Simulation summary

formula  symmetry  case  theory  volume [Å³ per atom]  experiment
hexagonal NaCaLuH6 (sodium calcium lutetium hydride)  P-6, No. 174  -1% biaxial strain parallel to (0001)  PET-OMat-S (machine-learned potential)  11  -
chalcopyrite ZnGeAs2  -  +1.2% biaxial strain parallel to (001)  hybrid DFT (HSE06)  23  unstrained ZnGeAs2 (I-42d): volume 22.40 Å³/atom (diffraction)